Sn2Ag (C2/m, monoclinic) was studied in HSE06, where its volume equals 23.8 Å³ per atom.

Within HSE06, TaSi2C3 (P3m1, trigonal) (-1% [0001] uniaxial strain) is found to have a lowest optical phonon at the zone centre (negative if imaginary) of 54.88 cm⁻¹.

Within r2SCAN, GaAgGeSe4 (I-4, tetragonal) (+2.4% [100] uniaxial strain) is found to have a lowest optical phonon at the zone centre (negative if imaginary) of 46.32 cm⁻¹, a mean electronic relative permittivity of 7.457 and a long-wavelength refractive index (mean over directions) of 2.731.

Within PET-OMAD-S (machine-learned potential), Nb3TiC2Sn2 (P3m1, trigonal) is found to have an elastic constant C44 of 95.85 GPa, a Poisson's ratio (Hill average) of 0.278, a longitudinal speed of sound in a polycrystal of 5.630 km/s, a transverse speed of sound in a polycrystal of 3.122 km/s and an elastic Debye temperature of 417.3 K.

MgCdSSe (R3m, rhombohedral) (under biaxial strain of -0.75% in the (0001) plane) was studied in r2SCAN, where its strain normal to the (0001) plane equals 0.621 %.

Cd2Zn2S3Te (R3m) (-2% biaxial strain in the (0001) plane) was studied in Stillinger-Weber (force field), where its lowest optical phonon at the zone centre (negative if imaginary) equals 47.72 cm⁻¹.

Within r2SCAN+D3(BJ)-ATM, TiZrBa2O6 (Fm-3m, cubic) is found to have a lowest optical phonon at the zone centre (negative if imaginary) of 122.0 cm⁻¹, a mean electronic relative permittivity of 5.124, a long-wavelength refractive index (mean over directions) of 2.264 and a birefringence (extraordinary less ordinary index) of 0.000.

Within MACE-MPA-0 (machine-learned potential), Tl2MgBaCl6 (R-3, rhombohedral) is found to have a shear modulus (Hill average) of 7.80 GPa, a Young's modulus (Hill average) of 20.59 GPa, an elastic constant C11 of 31.87 GPa, an elastic constant C12 of 16.04 GPa, an elastic constant C13 of 12.77 GPa and an elastic constant C33 of 25.83 GPa.

In the lab, V (Im-3m) shows a volume of 13.78 Å³/atom (diffraction). Within PBEsol, V (Pm-3n, cubic) is found to have a volume of 13.2 Å³ per atom.

Within SG4, ordered Mg0.2Cd0.8Te (R3m, rhombohedral) is found to have a mean electron mass of 0.08 electron masses.

In experiments on unstrained NbSrNO2 (phase not stated), the band gap is 1.8 eV. Within HSEsol, NbSrNO2 (P4mm, tetragonal) (sheared by +3% between the [100] and [001] axes) is found to have a calculated band gap of 2.94 eV.

TaLa2NaSO5 (Pc, monoclinic) was studied in BEEF-vdW (remark: doubtful: it includes the strain energy of another functional's geometry), where its energy of mixing from NaLa2TaO6 and NaLa2TaS6 in the P21/c structure equals 25.31 meV/atom.

Experiment gives MgGeN2 (Pna21) a band gap of 4.28 eV (film, optical transmittance). MgGeN2 (P3m1) was studied in HSEsol, where its calculated band gap equals 1.40 eV.

Within LDA, Mo2ZrTaP4 (Pmm2, orthorhombic) is found to have a volume of 15.2 Å³ per atom.

ordered Sr0.5Ca1.5Zn (P4mm, tetragonal) was studied in HSE06, where its elastic constant C33 equals 32.97 GPa, its elastic constant C44 equals 18.11 GPa, its Poisson's ratio (Hill average) equals 0.224, its longitudinal speed of sound in a polycrystal equals 3.885 km/s, its transverse speed of sound in a polycrystal equals 2.317 km/s and its elastic Debye temperature equals 238.3 K.

Within PBEsol, WMo2N6 (C222, orthorhombic) is found to have a shear modulus (Hill average) of 20.87 GPa, a Young's modulus (Hill average) of 58.57 GPa, a highest zone-centre vibration of the computed cell of 1150 cm⁻¹, an energy of mixing from WN2 and MoN2 in the P6422 structure of 2.617 meV/atom, a Poisson's ratio (Hill average) of 0.403 and a longitudinal speed of sound in a polycrystal of 5.592 km/s.